Compound  Space group  System  Method  Remark  Result  experiment
TiRuSi  Pnma  Hf on the Ti site, 1-in-8 replacement  DFT-HSE06  -  N(E) within ~0.4 eV of EF 0.191 states/eV per atom  -
NpAl4  Imma  (100) surface, 8.8 Å film  DFT-PBEsol  not the ground state  mean nearest-neighbour (NN) spacing 2.766 Å; film thickness (nucleus to nucleus) 6.846 Å; closest atom–atom distance 2.605 Å  -
BaNbO3  P63/mmc  Sb on the Nb site, 1-in-8 replacement  M08-SO  -  calculated energy separation between the highest filled and lowest empty states 3.698 eV  -
UPTe(100)  I4/mmm  4.0-Å-thick slab  HISS  -  N(E) within ~0.2 eV of EF 0.222 states/eV per atom; near-EF spin polarization 75.77 %; maximum local spin moment 2.334 Bohr magnetons  -
Ir3Co(100)  Imm2  6.7-Å-thick slab  vdW-DF-C09  doubtful: it includes the strain energy of another functional's geometry  surface energy γ 3.96 J m-2  -
CoFe2Se4(010)  C2/m  8.7-Å-thick slab  PBEsol+DMFT  -  largest screened d-shell local moment in the paramagnetic phase 1.738 Bohr magnetons; max. d-shell μ_inst 2.305 Bohr magnetons; quasiparticle mass enhancement factor m*/mb 2.719  -
Fe2Pd8Ag  -  thin (100)-oriented layer, around 13 Å in thickness, indices relative to the ordered structure's axes, outermost Fe exchanged for Ni  DFT-HSE06  -  net magnetization 0.65 μB/atom  -
Li7Mn5O12  P2/m  Cr on the Mn site (site 1 of 3), 1-in-10 replacement  DFT-PBEsol  -  cell length a 4.882 Å; cell length b 8.455 Å; lattice constant c 5.008 Å; average bond length at the dopant site (6 nearest neighbors) 1.970 Å; per-atom volume change ΔV/V0 0.687 %  -
Fe3Al2Si3  P-1  C on the Si site (7-fold site), C doping level: 16.7%  HSE12  -  calculated maximum bandgap in the neighbourhood of the Fermi energy 1.496 eV; calculated energy separation between the highest filled and lowest empty states 1.496 eV  undoped Fe3Al2Si3 (P-1): band gap 0.18 eV (polycrystal, Arrhenius plot of resistivity)
Hf3ZrC4(110)  P4/mmm  9.2-Å-thick slab  DFT-HSE06  -  electron work function 4.09 eV  -
Sc2C  P-3m1  Fe on the Sc site, 1-in-18 replacement  DFT-r2SCAN  -  near-EF spin polarization -19.58 %; net μ_spin per cell 1.226 Bohr magnetons; maximum local spin moment 2.884 Bohr magnetons  -
Mg3Nb6O11  P-3m1  Gd on the Nb site, 1-in-12 replacement  DFT-PBEsol  -  substitution energy 0.26 eV  -
rock salt PbPo(001)  -  9.9-Å-thick slab  HSE12s  -  VBM depth below vacuum 4.69 eV  -
Pt8Sn(100)  I4/mmm  8.4-Å-thick slab  r2SCAN+D3(BJ)+SOC  doubtful: it includes the strain energy of another functional's geometry  surface energy γ 2.52 J m-2  -
Bi2SiO5  Cmc21  S on the O site (1-fold site), 1-in-20 replacement  DFT-r2SCAN  -  cell length a 15.71 Å; cell length b 5.545 Å; lattice constant c 5.350 Å; mean nearest-neighbor distance dNN of the dopant site 2.060 Å; per-atom volume change ΔV/V0 4.139 %  -
RuPdP(110)  F-43m  5.9-Å-thick slab  DFT-PBEsol  -  surface energy γ 1.85 J m-2  -